formula; space group; system; functional; remark; result; measured
barium tantalum niobium oxide (Ba2TaNbO6); Fm-3m; -; GGA-PBEsol; -; "D(E) averaged from about 0.4 eV below to about 0.4 eV above EF 0.251 states/eV per atom; Hill shear modulus 97.48 GPa; E_VRH 249.9 GPa; highest zone-center phonon frequency of the computed cell 727.5 cm-1; energy of mixing ΔE_mix (reference states: BaNbO3 and BaTaO3, both in space group Pm-3m) -5.341 meV/atom; Voigt-Reuss-Hill Poisson ratio ν_VRH 0.282"; -
Na2TiTeO6; R3; -2.4% biaxial strain in the (0001) plane; r²SCAN; -; "strain-induced change in total energy 13.76 meV/atom; average in-plane stress (tensile positive) -7.584 GPa"; -
Mg3RhCu2; P4/mmm; -; r²SCAN; -; formation energy from the elements -0.23 eV atom⁻¹; -
Ga2Al3P5; R3m; at 4 GPa; GGA-PBEsol; -; total (electronic + ionic) dielectric constant 11.0; -
iron rhodium silicide (FeRhSi2); P4/mmm; -; GGA-PBEsol; -; computed band gap 0.00 eV; -
RbAuF6; R-3; -; SevenNet-0+D3(BJ) (machine-learned potential); -; "elastic stiffness constant C44 4.52 GPa; Voigt-Reuss-Hill Poisson ratio ν_VRH 0.325; longitudinal sound speed in the polycrystalline material 2.339 km s⁻¹; transverse elastic wave velocity in the polycrystal 1.190 km s⁻¹; Debye temperature from elastic constants 155.4 K"; -
SnPtO4; I41md; -; HSE; -; "cell parameter a 6.547 angstrom; lattice parameter c 6.356 angstrom; ρ_calc 9.210 g/cm3; ⟨dNN⟩ 1.998 angstrom"; -
Al2B2PAs3; Cm; -; r²SCAN; -; mean Al–neighbor distance (4 nearest neighbors) 2.376 angstrom; -
hafnium silicate; P-42_1m; -; PET-MAD-S 1.6 (machine-learned potential); -; cell volume per atom 10.0 Å³/atom; HfSiO4 (I41/amd): volume = 10.73 Å³/atom (diffraction)
CsRbGeCl4; I4mm; -1% uniaxial strain along [110]; r²SCAN; without LO-TO splitting; highest Γ-point phonon frequency 208 cm-1; -
B2PSb; R3m; at 8 GPa; HSE; -; computed minimum direct band gap 2.509 eV; -
Mg3NF3; Pm-3m; -; LDA; -; formation energy from the elements -2.83 eV atom⁻¹; -